Computed values

TaNb3N4 [P-6m2], Mo incorporated on the Ta sublattice, 1 of 4 replaced
functional: PBE
lattice constant a: 2.953 Å
lattice constant c: 11.52 Å
mean distance from the doped site to its 6 nearest neighbours: 2.217 Å
change in volume per atom: -0.494 %

AlB2P3 [P3m1], Zn incorporated on the B sublattice (site 1 of 2), 1 of 8 replaced
functional: PBE
lattice constant a: 3.451 Å
lattice constant c: 8.772 Å
mean distance from the doped site to its 4 nearest neighbours: 2.252 Å
change in volume per atom: 3.655 %

Mg2SiO4 [P-3m1], N incorporated on the O sublattice (site 2 of 2), with 3.12% nitrogen
functional: PBEsol
lattice constant a: 5.955 Å
lattice constant c: 4.804 Å
mean distance from the doped site to its nearest neighbour: 1.737 Å
change in volume per atom: 0.448 %

TiPtSe3Te, two-dimensional (2D) nanosheet
functional: PBEsol
lattice constant a: 3.613 Å
lattice constant b: 6.028 Å
height between the outermost atoms: 3.391 Å

Ga4Se3S [P3m1]
functional: PBE+D3(BJ)
lattice constant a: 3.736 Å
lattice constant c: 15.83 Å

HfSSe [R3m]
functional: PBE+D3(BJ)
lattice constant a: 3.562 Å
lattice constant c: 18.56 Å
density: 7.073 g/cm³
mean distance to the nearest neighbour: 2.595 Å
mean spacing of the layers: 6.185 Å

Li2La2Ge3 [Cmcm]
functional: PBEsol
lattice constant a: 4.496 Å
lattice constant b: 18.83 Å
lattice constant c: 6.939 Å
density: 5.762 g/cm³
mean distance to the nearest neighbour: 2.729 Å
mean distance from Ge to its 3 nearest neighbours: 2.573 Å
experiment: a = 4.531, b = 19.001, c = 7.008 Å (200 K, X-ray diffraction, on the paper's own axes)

SiO2 [Pna21]
functional: PBEsol
lattice constant a: 5.104 Å
lattice constant b: 7.069 Å
lattice constant c: 5.059 Å
density: 2.186 g/cm³
mean distance to the nearest neighbour: 1.620 Å
shortest distance between two atoms: 1.619 Å
experiment: SiO2 (amorphous, fused quartz): density 2200 kg/m³ (298 K)

SrAg2Si2 [I4/mmm]
functional: PBE
lattice constant a: 4.411 Å
lattice constant c: 10.54 Å
experiment: a = 4.38, c = 10.48 Å (ThCr2Si2 type, X-ray diffraction)

In7Sb7S7P2Te12 [R3], far configuration
functional: r²SCAN+D3(BJ)
lattice constant a: 10.71 Å
lattice constant c: 29.46 Å
shortest distance between the two P atoms: 7.098 Å

ZrTiO4 [Pc]
functional: LDA
lattice constant a: 4.904 Å
lattice constant b: 4.908 Å
lattice constant c: 5.284 Å
density: 5.336 g/cm³
mean distance to the nearest neighbour: 1.896 Å
β of the conventional cell: 96.41 °
experiment: ZrTiO4 (orthorhombic, Pbcn): density 5.15 g/cm³ (theoretical density from unit cell)

SiGe [Pm]
functional: PBE
lattice constant a: 6.858 Å
lattice constant b: 3.959 Å
lattice constant c: 6.859 Å
density: 3.810 g/cm³
mean distance to the nearest neighbour: 2.401 Å
β of the conventional cell: 109.5 °

GeBi2Sb2Te7 [P3m1]
functional: rev-vdW-DF2
lattice constant a: 4.349 Å
lattice constant c: 23.67 Å

TiS [P-6m2]
functional: r2SCAN
lattice constant a: 3.268 Å
lattice constant c: 3.215 Å
experiment: a = 3.287, c = 3.21 Å (powder)

Ba2AgSb [Fm-3m], Zn incorporated on the Ag sublattice, 1 of 8 replaced
functional: r2SCAN
lattice constant a: 8.334 Å
mean distance from the doped site to its 8 nearest neighbours: 3.651 Å
change in volume per atom: 0.171 %

GeSi3 [Pmc21], Sb incorporated on the Ge sublattice, 1 of 8 replaced
functional: r2SCAN
lattice constant a: 3.873 Å
lattice constant b: 6.769 Å
lattice constant c: 6.408 Å
mean distance from the doped site to its 4 nearest neighbours: 2.584 Å
change in volume per atom: 1.563 %

C [Fmmm], substitutional O atom, 1 of 48 replaced
functional: rVV10
lattice constant a: 2.473 Å
lattice constant b: 4.276 Å
lattice constant c: 6.731 Å
mean distance from the doped site to its 3 nearest neighbours: 1.491 Å
change in volume per atom: -0.184 %

LaTaN2O [Fmmm], C substituting for N (6-fold site), 6.25% C
functional: r2SCAN
lattice constant a: 7.926 Å
lattice constant b: 8.021 Å
lattice constant c: 8.318 Å
mean distance from the doped site to its 2 nearest neighbours: 2.114 Å
change in volume per atom: 0.549 %

MgSiO3 [P-1]
functional: PBE
lattice constant a: 2.919 Å
lattice constant b: 5.637 Å
lattice constant c: 6.546 Å

HfTi3O8 [Cmmm], Nb substituting for Ti (site 1 of 2), 1 in 6
functional: PBE
lattice constant a: 6.685 Å
lattice constant b: 6.688 Å
lattice constant c: 6.129 Å
mean distance from the doped site to its 6 nearest neighbours: 2.000 Å
change in volume per atom: 1.629 %

SnSi3C2Ge2 [Pmm2], B incorporated on the C sublattice (next to 4 Si), 1 of 8 replaced
functional: PBEsol
lattice constant a: 3.210 Å
lattice constant b: 3.747 Å
lattice constant c: 10.96 Å
mean distance from the doped site to its 4 nearest neighbours: 2.038 Å
change in volume per atom: 1.202 %

In5N2P3 [R3m]
functional: r2SCAN
lattice constant a: 3.913 Å
lattice constant c: 48.54 Å
density: 5.379 g/cm³
mean distance to the nearest neighbour: 2.326 Å
shortest distance between two atoms: 2.166 Å

SnSi5C6 [P3m1], Ga substituting for Si (site 1 of 5), 1 in 15
functional: PBE
lattice constant a: 3.183 Å
lattice constant c: 15.77 Å
mean distance from the doped site to its 4 nearest neighbours: 2.052 Å
change in volume per atom: 0.983 %

ZrCl3 [P63/mcm]
functional: PBE+D3(BJ)
lattice constant a: 6.331 Å
lattice constant c: 6.007 Å
experiment: a = 6.36 Å (β-TiCl3 type, X-ray diffraction)